Computed values

SbFeNAs (space group R3m) was studied in PBE+D3(BJ) (remark: doubtful), where its formation energy equals 0.25 eV/atom. GaBNSb (space group P3m1) was studied in DFT-PBE, where its density of states within about 0.2 eV of the Fermi level equals 0.128 states/eV per atom. In4PAsSb2 (space group P3m1) (-2.25% biaxial strain in the (0001) plane) was studied in DFT-PBE, where its energy relative to the unstrained cell equals 9.905 meV/atom and its mean in-plane stress, positive in tension equals -2.236 GPa. Within r2SCAN+rVV10, PbSi4C3Ge2 (space group R3m) (at 8 GPa) is found to have a change in volume of -6.756 %. Mo4SSe7 (space group Cm) (+2.4% biaxial strain in the (100) plane, other dimensions held) was studied in PBE+D3(BJ), where its hole mass (harmonic mean over directions) equals 0.799 m_e, its energy relative to the unstrained cell equals 14.92 meV/atom and its mean in-plane stress, positive in tension equals 5.064 GPa. WCoGe (space group P3_112) was studied in DFT (LDA), where its density equals 13.42 g/cm³, its mean distance to the nearest neighbour equals 2.494 Å, its lattice constant a equals 4.644 Å, its lattice constant c equals 6.267 Å and its mean distance from the Ge site to its 12 nearest neighbours equals 2.664 Å. Experiment gives LiCrS2 (P-3m1) an ordered moment of 2.26 μB (powder, for Cr, neutron diffraction). Within vdW-DF-cx, LiCrS2 (space group P-3m1) (remark: not the ground state) is found to have a largest spin moment on one atom of 2.999 μB. Within PET-MAD-S 1.6 (machine-learned potential), InB2N3 (space group Cmcm) (remark: doubtful: it includes the strain energy of another functional's geometry) is found to have a formation energy of -0.46 eV/atom. V3MnCP2 (space group P-62m) was studied in DFT-PBE, where its volume equals 11.6 Å³/atom. A nanosheet of ZrSSe (lattice parameters set to SnSSe values) was studied in DFT-PBE (remark: without LO-TO splitting), where its highest zone-center phonon frequency equals 303 cm-1. Within DFT-r2SCAN, Ti3Ni3Ga2B (space group Amm2) is found to have a calculated band gap of 0.00 eV. PtCo11 (space group Pmm2) (at 10 GPa) was studied in DFT (LDA), where its density of states within about 0.4 eV of the Fermi level equals 1.191 states/eV per atom, its spin polarisation near the Fermi level equals -14.06 % and its largest spin moment on one atom equals 1.634 μB.